At the r²SCAN+D3(BJ) level, C2Cl4S2 (P21/c) (at 1.5 GPa) shows a calculated minimum direct band gap of 3.089 eV. According to r²SCAN+SOC, Ag2ZnGeTe4 (I-42m) has a mean atomic volume of 30.7 Å3/atom. According to AM05, Mg$_3$Pt$_3$Ge (No. 166) has a density of states N(E) averaged over approximately E$_F$ ± 0.2 eV of 0.397 states/eV per atom. At the GGA-PBEsol level, Ti$_2$Sn (No. 194) shows a C33 of 269.4 GPa, a C44 of 54.27 GPa, a Poisson's ratio from the Hill-averaged bulk and shear moduli of 0.280, a longitudinal sound velocity v$_l$ (polycrystalline) of 5.619 km s⁻¹, a polycrystalline shear wave velocity of 3.108 km s⁻¹ and an elastic Debye temperature θ$_D$ of 395.7 K. Experiment gives unstrained MgTe (P63mc) a volume of 33.00 Å³/atom (diffraction). At the r²SCAN level, NiAs-type magnesium telluride (No. 194) (-1.5% biaxial strain in the (11-20) plane) shows a mean atomic volume of 25.8 Å3/atom. According to GFN1-xTB (tight binding), RuNi$_3$Si$_8$ (No. 221) has a compression modulus of 110 GPa. In the lab, Fe3Al (Fm-3m) shows an ordered moment of 1.46 μB (for Fe, Fe II site, average). According to r²SCAN+SOC, D03 triiron aluminide has a density of states N(E) averaged over approximately E$_F$ ± 0.2 eV of 0.929 states/eV per atom, a maximum local spin moment of 2.622 Bohr magnetons and a maximum absolute local orbital moment of 0.075 Bohr magnetons. According to MS2, Nb$_3$Ru (No. 223) has a mean atomic volume of 16.8 Å3/atom. At the DFT-LDA level, SrZn$_2$GaSi (No. 107) shows a density of states N(E) averaged over approximately E$_F$ ± 0.2 eV of 0.223 states/eV per atom. According to HSE, HfTaNbC$_3$ (No. 44) (-0.5% uniaxial strain along [100]) has a mean atomic volume of 11.4 Å3/atom. At the GGA-PBEsol level, SrAg$_2$PbCl$_6$ (No. 148) (+1.5% uniaxial strain along [1-100], other dimensions held) shows a softest optical mode frequency at q = 0 (negative if unstable) of 35.44 1/cm. At the AK13 level, CdPbSSe (No. 156) shows an orientationally averaged effective hole mass (harmonic average) of 1.848 m0. According to r²SCAN+D3(BJ), Nb$_2$CP$_2$ (No. 12) (remark: without LO-TO splitting) has an ω$_{max}$(Γ) of 631 1/cm. According to r²SCAN, Ga2 Mo1 Ta2 V1 (#115) (same cell size and shape as Hf₂VMoGa₂) (remark: without LO-TO splitting) has an ω$_{max}$(Γ) of 269 1/cm. At the HISS level, Cd$_3$HgSb$_4$AsP$_3$ (No. 8) shows a mean atomic volume of 23.9 Å3/atom. At the r²SCAN level, rhombohedral perovskite LAO (-0.8% uniaxial strain along [0001]) shows an avg. transverse strain ε$_T$ of 0.156 %. According to r²SCAN, Ti$_3$Li (No. 123) has a softest optical mode frequency at q = 0 (negative if unstable) of 130.9 1/cm. According to vdW-DF-cx, SnSiS$_2$Se$_2$ (No. 5) (remark: doubtful: it includes the strain energy of another functional's geometry) has a formation enthalpy of -0.46 eV/atom. According to EAM (force field), Pt$_2$Au$_3$ (No. 166) (-2% biaxial strain in the (0001) plane) has a softest optical mode frequency at q = 0 (negative if unstable) of 26.87 1/cm. According to HSE, Be$_4$Te$_3$O (No. 215) (remark: doubtful: it includes the strain energy of another functional's geometry) has an energy of mixing ΔE$_{mix}$ (reference states: BeTe and BeO, both in space group F$\bar{4}$3m) of 433.0 meV per atom. According to BEEF-vdW, Ba$_2$Zn$_3$Ga (No. 25) has a mean atomic volume of 29.7 Å3/atom. According to GGA-PBEsol, SrPd$_4$Ag (No. 216) has a softest optical mode frequency at q = 0 (negative if unstable) of 61.68 1/cm, an e-ph coupling constant of 0.274 and an electronic MFP λ$_e$ (T = 300 K) of 6.847 nm. According to HSE, Al$_2$BAs$_3$ (No. 119) (at 2 GPa) has a calculated VBM–CBM gap of 1.52 eV. At the r²SCAN+D3(BJ)-ATM level, ZnBiI (Cmcm) shows a formation enthalpy of -0.38 eV/atom. At the r²SCAN level, InGa$_2$BAs$_3$P (No. 8) shows a cell length a of 13.00 Å, a b-axis lattice constant of 3.883 Å, a c lattice constant of 6.754 Å, a volumetric mass density of 5.141 g/cc, an average nearest-neighbor distance of 2.268 Å and a β (conventional cell) of 99.37 degrees. According to PET-MAD-S 1.6 (machine-learned potential), CsRbKAt$_3$ (No. 12) has a compression modulus of 7 GPa. According to GGA-PBEsol, SrZn$_2$F$_6$ (No. 12) (-1.2% biaxial strain in the (001) plane) has a total energy per atom referenced to zero strain of 1.186 meV per atom and a mean in-plane normal stress in the tension-positive convention of -1.085 GPa. According to PET-OMat-S (machine-learned potential), LaPdZn$_2$Al (No. 44) has an arithmetic mean of the Voigt and Reuss shear moduli of 17.56 GPa, a modulus of elasticity (Hill average) of 48.91 GPa, a Poisson's ratio from the Hill-averaged bulk and shear moduli of 0.393, a longitudinal sound velocity v$_l$ (polycrystalline) of 3.856 km s⁻¹, a polycrystalline shear wave velocity of 1.622 km s⁻¹ and an elastic Debye temperature θ$_D$ of 201.0 K. At the GGA-PBEsol level, CdSiN2 (I-42d) shows a highest zone-center phonon frequency of the computed cell of 894.9 1/cm. At the r²SCAN level, Pd$_4$TeSe$_7$ (No. 156) shows a density of states N(E) averaged over approximately E$_F$ ± 0.4 eV of 0.387 states/eV per atom, a highest zone-center phonon frequency of the computed cell of 223.5 1/cm and an energy of mixing ΔE$_{mix}$ (reference states: PdTe$_2$ and PdSe$_2$, both in space group P$\bar{3}$m1) of 3.512 meV per atom. According to r²SCAN, NbAu (No. 51) (on the lattice of NbPt) has an average nearest-neighbor distance of 2.788 Å and an Au-site bond length averaged over the 12 nearest neighbours of 2.841 Å. According to HISS, Sn$_2$PbGeSe$_2$Te$_2$ (No. 6) (+1.6% biaxial strain in the (001) plane) has a calculated minimum direct band gap of 0.868 eV.